When Mo2RhNi8 (#12) is calculated with MACE-MPA-0 (machine-learned potential), the formation enthalpy is -0.1 eV atom⁻¹.
We ran r2SCAN on layered perovskite potassium tetrafluoronickelate(II) (remark: not the ground state) and found that its average volume per atom is 15 Å³/atom. Experiment gives it a volume of 15.06 Å³/atom (diffraction).
We ran TASK on TiPd2 (#139) and found that its N(E) within ~0.2 eV of E_F is 0.605 states/eV per atom and its Fermi velocity averaged over the Fermi surface is 3.638 10⁵ m/s.
We ran r2SCAN on PbTi3O7 (#11) (-3% uniaxial strain along [100]) and found that its unit-cell edge length a is 6.412 Å, its cell length b is 3.848 Å, its cell parameter along the c axis is 10.83 Å, its ρ is 5.803 g/cc, its mean nearest-neighbour distance is 1.914 Å and its shortest bond length from O to its first coordination sphere is 1.755 Å. Experiment gives unstrained PbTi3O7 (monoclinic, P21/m) a density of 5790 kg/m³.
We ran PBEsol on AgAl4 (R-3m) (-3.6% uniaxial strain along [1-100]) and found that its N(E) within ~0.2 eV of E_F is 0.319 states/eV per atom, its strain energy E_s is 5.949 meV per atom and its stress along the uniaxial loading direction (positive for tension) is -3.811 GPa.
When Na2Li2TaO4 (#12) is calculated with r2SCAN, the computed band gap is 0.0 eV.
When CsMg2Ca2As3 (#47) is calculated with revTPSS (remark: doubtful: it includes the strain energy of another functional's geometry), the formation enthalpy is -0.8 eV atom⁻¹.
When selenium trioxide (#63) is calculated with rev-vdW-DF2, the computed lowest direct bandgap is 1.788 eV.
When BaVMnP2 (#119) is calculated with r2SCAN (remark: doubtful: the cells may be in different spin or electronic states, so their differences needn't come from the stated change), the incompressibility is 67 GPa.
When MnNi2 (#71) is calculated with PBEsol (remark: not the ground state; doubtful), the magnetic moment is 0.7 μB/atom.
When beta-cristobalite silica (#122) (+2.25% shear strain between [100] and [001]) is calculated with PBEsol, the strain energy E_s is 0.538 meV per atom and the shear stress τ is 0.513 GPa.
When ZrV2N (#65) (at 10 GPa) is calculated with SevenNet-l3i5 (machine-learned potential), the average volume per atom is 13 Å³/atom.
When ordered Ta0.5Nb0.5W0.5Mo0.5 (#99) is calculated with PBEsol, the N(E) within ~0.4 eV of E_F is 0.711 states/eV per atom.
When Ca2SnTe3 (#164) is calculated with r2SCAN (remark: doubtful), the average electron effective mass is 0.26 m0.
When Pt3Mn4 (R3) is calculated with HSE12s (remark: not the ground state), the computed band gap is 0.0 eV.
We ran PBEsol on ordered MgSe0.75S0.25 (#215) and found that its VRH Poisson's ratio is 0.359, its polycrystalline P-wave velocity is 4.867 km/s, its speed of sound (shear waves, polycrystal) is 2.286 km/s and its Θ_D (elastic) is 261.3 K.
We ran HISS+SOC on V6CuTeSe (#174) and found that its computed band gap is 0.0 eV.
We ran r2SCAN on NaMg4PAs2 (#123) (remark: doubtful) and found that its direction-averaged hole mass m_h (harmonic mean) is 0.527 m0.
We ran PBEsol on MgSn2Sb2 (Cmc21) and found that its unit-cell edge length a is 4.689 Å, its cell length b is 17.35 Å, its cell parameter along the c axis is 6.751 Å, its ρ is 6.110 g/cc and its mean nearest-neighbour distance is 2.983 Å.
When WAu3 (#59) is calculated with HSE06, the N(E) within ~0.2 eV of E_F is 0.798 states/eV per atom.
When silicon tetrafluoride (#15) is calculated with vdW-DF-cx, the average volume per atom is 12 Å³/atom. When SiF4 (I-43m) is measured, the volume is 15.83 Å³/atom (diffraction).
We ran PBEsol on Ga2O3 (Pbcn) and found that its average volume per atom is 9 Å³/atom. Measurements on Ga2O3 (C2/m) find a volume of 10.44 Å³/atom (273 K, diffraction).
When Zr2Te (#194) is calculated with r2SCAN, the C33 is 216.1 GPa, the C44 is 71.15 GPa, the VRH Poisson's ratio is 0.261, the polycrystalline P-wave velocity is 4.921 km/s, the speed of sound (shear waves, polycrystal) is 2.799 km/s and the Θ_D (elastic) is 318.6 K.
When AlPSe (#11) is calculated with rev-vdW-DF2, the average volume per atom is 25 Å³/atom.
When Sc2Al3BN6 (R3) (+1% biaxial strain in the (0001) plane) is calculated with SOGGA, the direction-averaged hole mass m_h (harmonic mean) is 3.077 m0, the strain energy E_s is 1.703 meV per atom and the mean in-plane stress (negative in compression) is 2.671 GPa.
We ran PBEsol on AuPdSn4 (#119) and found that its computed band gap is 0.0 eV.
When Pt4NiCu5 (#123) is calculated with r2SCAN, the N(E) within ~0.2 eV of E_F is 0.878 states/eV per atom, the spin polarization near the Fermi level is -30.01 % and the largest single-site spin moment (m_max) is 0.484 μB.
We ran PBEsol on Hf2ScN (#160) and found that its average volume per atom is 17 Å³/atom.
When Pd9AgBi2 (#123) (at 8 GPa) is calculated with HSE06, the N(E) within ~0.4 eV of E_F is 0.371 states/eV per atom.
When CsSe3 (P-1) (+1.6% uniaxial strain along [001]) is calculated with HSE06, the computed lowest direct bandgap is 1.847 eV.
We ran r2SCAN on Sn4Ge2Se3Te3 (P2/m) (+1% biaxial strain in the (001) plane) and found that its unit-cell edge length a is 7.459 Å, its cell length b is 4.326 Å, its cell parameter along the c axis is 10.46 Å, its ρ is 6.099 g/cc, its mean nearest-neighbour distance is 2.990 Å and its shortest bond length from Sn to its first coordination sphere is 3.005 Å.
When anatase-type tin dioxide is calculated with PBEsol, the average volume per atom is 14 Å³/atom. In the lab, SnO2 (P42/mnm) shows a volume of 11.91 Å³/atom (diffraction).